DFT (r2SCAN) run on ilmenite CoTiO3, (0001) slab, 9.3 Å slab finished: net magnetic moment = 0.60 μB/atom
DFT (PBE) run on Si2N2O in Cmc21, Cl substituting for O, 1 in 6 finished: net spin moment of the cell = 1 μB, largest spin moment on one atom = 0.410 μB
DFT (PBEsol) run on Ga7 Li4 Pt4 Zn1 in Fd-3m, distant pair (remark: doubtful) finished: density of states within about 0.4 eV of the Fermi level = 0.240 states/eV per atom, interaction energy of the pair (negative for attraction) = -0.035 eV
HSE06@PBE run on β-Ge3N4 in P6_3/m, (0001) slab, 4.7 Å slab finished: ionization energy = 6.94 eV
AM05 run on Hf1 Pt1 Si2 in Pmn2_1 finished: volume = 15.2 Å³/atom
DFT (PBEsol) run on Ga1 Li1 Te2 in P-4m2, neutral tellurium vacancy defect (Vac_Te), 32-atom host supercell finished: mean outward shift of the defect site's first shell of neighbours = -0.198 Å, largest shift of a host atom = 0.662 Å
r2SCAN+rVV10 run on Br5 Cl1 Fe1 Mg2 in P3m1 finished: density of states within about 0.4 eV of the Fermi level = 0.247 states/eV per atom, spin polarisation near the Fermi level = -100 %, largest spin moment on one atom = 3.581 μB
HSE06@PBE run on wurtzite InP in P63mc, (10-10) surface, 7.3 Å film finished: calculated smallest direct gap = 1.743 eV; vs expt.: InP (P63mc): band gap = 1.42 eV (nanostructure, 300 K, photoluminescence)
PBEsol+U run on N2 O1 Ti2 in Cmc2_1, (010) slab, 6.1 Å slab finished: ionization energy = 4.46 eV
DFT (PBEsol) run on Lu1 Pd3 in Pm-3m, neutral palladium vacancy defect (Vac_Pd), 32-atom host supercell finished: mean outward shift of the defect site's first shell of neighbours = -0.025 Å, largest shift of a host atom = 0.063 Å
DFT-LDA run on antifluorite Na2Te finished: volume = 30.0 Å³/atom; vs expt.: volume = 32.60 Å³/atom (diffraction)
hybrid DFT (HSE06) run on Ge1 N4 Si1 Sn1 in Cm (remark: doubtful: it includes the strain energy of another functional's geometry) finished: energy of mixing from GeSi2N4 and GeSn2N4 in the R3m structure = 66.56 meV/atom
PET-OMat-S (machine-learned potential) run on chalcopyrite ZnGeP2 finished: volume = 20.5 Å³/atom; vs expt.: volume = 20.05 Å³/atom (diffraction)
DFT (PBE) run on B3 AlAs, neutral interstitial aluminum (Al_i), 32-site supercell, μ_As at the As-rich limit finished: formation energy = 4.60 eV
DFT (r2SCAN) run on A15 Nb3Ge in Pm-3n, Bi substituting for Ge, 25% Bi (remark: doubtful) finished: density of states within about 0.4 eV of the Fermi level = 0.844 states/eV per atom
DFT (PBE) run on Cd1 Mg1 O6 Sn2 in Cm, neutral tin vacancy defect (Vac_Sn) (site 2 of 2), 30-atom host supercell, chemical potentials taken from the elemental phases finished: formation energy = 10.38 eV
DFT (PBEsol) run on Mo3 N4 V1 in P-3m1 finished: density of states within about 0.4 eV of the Fermi level = 0.433 states/eV per atom
PET-OMat-S (machine-learned potential) run on Ag1 Co4 Cu3 in P-6m2 finished: shear modulus (Hill average) = 56.70 GPa, Young's modulus (Hill average) = 151.7 GPa, elastic constant C11 = 256.7 GPa, elastic constant C12 = 144.4 GPa, elastic constant C13 = 86.73 GPa, elastic constant C33 = 258.4 GPa
DFT (PBEsol) run on Au3 K2 in Immm, (100) slab, 7.3 Å slab finished: work function = 3.20 eV
MACE-MPA-0 (machine-learned potential) run on rutile-type IrO2 finished: volume = 11.1 Å³/atom; vs expt.: volume = 10.68 Å³/atom (diffraction)
DFT (PBEsol) run on fluorite-type AuIn2 finished: volume = 23.2 Å³/atom; vs expt.: volume = 22.91 Å³/atom (diffraction)
PBE+D3(BJ) run on Mo1 Se4 Ta1 in C2/m, freestanding sheet, 1 monolayer finished: formation energy = -0.61 eV/atom
PET-MAD-S 1.6 (machine-learned potential) run on CsYZnTe3 in Cmcm finished: formation energy = -1.35 eV/atom
DFT (PBE) run on c-Si, (001) slab, H-terminated 21.7 Å slab finished: ionization energy = 4.80 eV
r2SCAN+D4 run on Al5 Ga1 N6 in P31m, (10-10) slab, 14.1 Å slab finished: calculated smallest direct gap = 3.494 eV
SevenNet-l3i5 (machine-learned potential) run on Cl4 K2 Pt1 in P4/mmm, substitutional selenium on the chlorine site (Se_Cl), 1 in every 16 substituted finished: substitution energy = 1.81 eV
DFT (PBEsol) run on ZrTiN2 in Pmmn finished: volume = 10.6 Å³/atom
DFT (PBE) run on L12 Ag3Au finished: formation energy = -0.05 eV/atom
PET-OMat-S (machine-learned potential) run on C3 Nb2 Ta1 in P-3m1 (remark: without LO-TO splitting) finished: highest zone-center phonon frequency = 620 cm-1
PBE0@PBE run on InGaO3 in R-3, (0001) surface, 9.4 Å film finished: calculated smallest direct gap = 4.210 eV; vs expt.: bulk InGaO3 (β-Ga2O3 type, C2/m): band gap = 3.3 eV (approximate)
DFT (r2SCAN) run on BaCuZnAs2 in I-4m2, Sr substituting for Ba, 1 in 5 finished: density of states within about 0.4 eV of the Fermi level = 0.393 states/eV per atom
DFT (PBE) run on C1 N3 Ti4 in R-3m, (11-20) slab, 6.0 Å slab finished: mean distance to the nearest neighbour = 2.013 Å, distance between the film's outermost nuclei = 4.604 Å, shortest distance between two atoms = 1.981 Å